{"compound": "SrRh2GaGe", "space_group": "P4/nmm", "method": "DFT (r2SCAN)", "Sr-4d N(EF) per eV per Sr atom": 0.33, "Rh-4d N(EF) per eV per Rh atom": 0.36, "Ga-4s N(EF) per eV per Ga atom": 0.064, "Ga-4p N(EF) per eV per Ga atom": 0.42, "Ge-4s N(EF) per eV per Ge atom": 0.044, "Ge-4p N(EF) per eV per Ge atom": 0.26}
{"compound": "ScHfZnIn", "space_group": "#99", "method": "DFT (r2SCAN)", "average interband contribution to Im(ε) in the 800–2500 nm range": 40}
{"compound": "Mg3MnI8", "space_group": "#166", "method": "r2SCAN+U+rVV10 shifted to the HSE06 gap", "no(589 nm)": 2.16, "refractive index along the c axis at 589 nm": 2.11}
{"compound": "NaTlMgCl6", "space_group": "#163", "method": "r2SCAN+rVV10", "E above hull [meV/atom]": 0.0, "atomisation energy per atom [eV per atom]": 3.11, "density [g cm⁻³]": 3.48, "SOC-corrected formation energy [eV per atom]": -1.634}
{"compound": "Th2Cd3Sn3", "space_group": "Pmmm", "method": "DFT (r2SCAN)", "interband contribution to ε2 at 0.5 eV": 100, "interband contribution to ε2 at 0.75 eV": 52, "interband contribution to ε2 at 1 eV": 39, "interband contribution to ε2 at 1.25 eV": 29, "interband contribution to ε2 at 1.5 eV": 22, "interband contribution to ε2 at 2 eV": 17}
{"compound": "BeO", "space_group": "#216", "method": "DFT (r2SCAN)", "O 2p orbital occupancy per atom": 5.0, "oxygen 2p band centre (filled states only, valence band top at zero) [eV]": -2.53}
{"compound": "La3NiC4", "space_group": "C2/m", "method": "DFT (r2SCAN)", "plasma energy [eV]": 3.24, "√⟨v_F²⟩ [×10⁵ m/s]": 3.52, "ρ0 × λ [×10⁻¹⁶ Ω m²]": 18.2, "smallest intraband plasma frequency [eV]": 2.72, "max. plasma freq. [eV]": 3.94, "resistivity–mean free path product along the best axis [×10⁻¹⁶ Ω m²]": 13.3}
{"compound": "LaFeO3", "space_group": "#74", "method": "r2SCAN+U", "O 2p orbital occupancy per atom": 5.0, "oxygen 2p band centre (filled states only, valence band top at zero) [eV]": -2.57}
{"compound": "3R-Pr2Ni7", "method": "DFT (r2SCAN)", "mean Bader atomic volume of praseodymium [Å³]": 18.4, "mean Bader atomic volume of nickel [Å³]": 13.5}
{"compound": "Na2Np2VS6", "space_group": "#12", "method": "r2SCAN shifted to the HSE06 gap", "refractive index extrapolated to infinite wavelength": 2.55, "high-frequency dielectric constant": 6.50, "real part of the complex refractive index at 589 nm": 3.06, "Δn(λ → ∞)": 0.551, "birefringence (λ = 589 nm)": 1.234, "direct absorption onset at α = 1 μm⁻¹ [eV]": 1.51}
{"compound": "Gd3ONTe2", "space_group": "#62", "method": "DFT (r2SCAN)", "b-axis hole effective mass [m₀]": 0.17, "hole effective mass along the a axis [m₀]": 4.9, "mh* along c [m₀]": 8.5}
{"compound": "VFeNiRh", "space_group": "#47", "method": "DFT (r2SCAN)", "magnetisation μ0M [T]": 0.42, "spin polarization P at the Fermi energy [%]": -81}
{"compound": "FeV2S4", "space_group": "#12", "method": "DFT (r2SCAN)", "mean Bader atomic volume of iron [Å³]": 10.1, "mean Bader atomic volume of vanadium [Å³]": 9.6, "mean Bader atomic volume of sulfur [Å³]": 21.8}
{"compound": "Rb3InSb2", "space_group": "#72", "method": "r2SCAN+rVV10", "density of states effective mass for electrons [m₀]": 0.16, "effective DOS Nc (T = 300 K) [cm⁻³]": 1.6e+18, "E_CB2 − E_CB1 [eV]": 0.54, "hole effective mass mh* [m₀]": 1.8, "DOS effective mass m*_DOS (holes) [m₀]": 2.8, "VB effective density of states at 300 K [cm⁻³]": 1.2e+20}
{"compound": "CsGaTe2", "space_group": "#15", "method": "r2SCAN+rVV10 shifted to the HSE06 gap", "refractive index extrapolated to infinite wavelength": 2.42, "high-frequency dielectric constant": 5.86, "real part of the complex refractive index at 589 nm": 2.67, "Δn(λ → ∞)": 0.062, "birefringence (λ = 589 nm)": 0.142, "direct absorption onset at α = 1 μm⁻¹ [eV]": 2.47}
{"compound": "CsKFe2S4", "space_group": "C2", "method": "r2SCAN+rVV10", "hole eff. mass (10° from c) [m₀]": 0.76, "b-axis hole effective mass [m₀]": 1.4, "hole eff. mass (10° from bc-plane normal) [m₀]": 4.8}
{"compound": "Na2Cu(C5O5)2·6H2O", "space_group": "#2", "method": "r2SCAN+rVV10", "on-site magnetic moment m_Cu [μ_B]": 0.70}
{"compound": "Li3Ag5F8", "space_group": "#166", "method": "DFT (r2SCAN)", "cell volume per atom [Å³/atom]": 12.3}
{"compound": "Tl2CdGeBr6", "space_group": "#146", "method": "r2SCAN+rVV10 shifted to the HSE06 gap", "refractive index extrapolated to infinite wavelength": 2.27, "high-frequency dielectric constant": 5.16, "real part of the complex refractive index at 589 nm": 2.43, "Δn(λ → ∞)": 0.050, "birefringence (λ = 589 nm)": 0.056, "direct absorption onset at α = 1 μm⁻¹ [eV]": 3.00}
{"compound": "Mg3Ga2Sn", "space_group": "P4/mmm", "method": "DFT (r2SCAN)", "unscreened plasma energy of the conduction electrons [eV]": 9.68, "minimum principal-axis bare plasma energy ħω_p,min [eV]": 8.30, "position of the lowest plasmon resonance [eV]": 13.01, "−ε1/ε2 at 633 nm": 0.68, "solar-weighted absorptance of an optically thick sample [%]": 16, "luminous transmittance of a 10 nm thick film [%]": 21}
{"compound": "MoPd6Pt2", "space_group": "#12", "method": "DFT (r2SCAN)", "elastic tensor component C11 [GPa]": 282, "elastic tensor component C12 [GPa]": 180, "elastic tensor component C13 [GPa]": 178, "elastic tensor component C22 [GPa]": 298, "elastic tensor component C23 [GPa]": 191, "elastic tensor component C33 [GPa]": 288}
{"compound": "KPt3O6", "space_group": "#65", "method": "DFT (r2SCAN)", "calculated energy band gap [eV]": 0.00}
{"compound": "Ba4HfN4", "space_group": "P-1", "method": "DFT (r2SCAN)", "Ba 5p orbital occupancy per atom": 5.9, "barium 5p band centre (filled states only, valence band top at zero) [eV]": -12.69, "Hf 5d orbital occupancy per atom": 2.5, "hafnium 5d band centre (filled states only, valence band top at zero) [eV]": -1.95, "N 2p orbital occupancy per atom": 4.5, "nitrogen 2p band centre (filled states only, valence band top at zero) [eV]": -1.30}
{"compound": "Sr2Pd5Ga5", "space_group": "#47", "method": "DFT (r2SCAN)", "N(EF) [per eV per atom]": 0.43}
{"compound": "Ni9CuZn2", "space_group": "#123", "method": "DFT (r2SCAN)", "unscreened plasma energy of the conduction electrons [eV]": 5.31, "minimum principal-axis bare plasma energy ħω_p,min [eV]": 5.25, "position of the lowest plasmon resonance [eV]": 10.96, "−ε1/ε2 at 633 nm": 0.61, "solar-weighted absorptance of an optically thick sample [%]": 29, "luminous transmittance of a 10 nm thick film [%]": 26}
{"compound": "YMgCo2Ni2", "space_group": "#44", "method": "DFT (r2SCAN)", "mean Bader atomic volume of yttrium [Å³]": 14.3, "mean Bader atomic volume of magnesium [Å³]": 6.0, "mean Bader atomic volume of cobalt [Å³]": 16.1, "mean Bader atomic volume of nickel [Å³]": 16.7}
{"compound": "fluorite ThO2", "method": "r2SCAN + spin-orbit coupling", "r2SCAN band gap with spin-orbit coupling [eV]": 4.90, "experiment": "band gap 5.4 eV (fluorite (cubic), single crystal, spectroscopic ellipsometry)"}
{"compound": "Tl3YPu2Se6", "space_group": "#12", "method": "hybrid DFT (HSE06)", "calculated energy band gap [eV]": 1.98}
{"compound": "C10H13N5O4", "space_group": "#4", "method": "r2SCAN+rVV10", "formation energy from the elements [eV per atom]": -0.30}
{"compound": "Sc8Ni2Rh", "space_group": "#12", "method": "DFT (r2SCAN)", "absorption cross section per particle volume (C_abs/V) for a small sphere immersed in water, 400 to 700 nm [μm²/μm³]": 15, "absorption cross section per particle volume (C_abs/V) for a small sphere immersed in water, 700 to 1350 nm [μm²/μm³]": 5.6}
{"compound": "Cd2TcI8", "space_group": "#12", "method": "r2SCAN+rVV10", "nearest-neighbour Cd–I distance [Å]": 2.71, "nearest-neighbour Tc–I distance [Å]": 2.74}
{"compound": "C12H15NO5S", "space_group": "P21", "method": "r2SCAN+rVV10", "me* [m₀]": 6.90}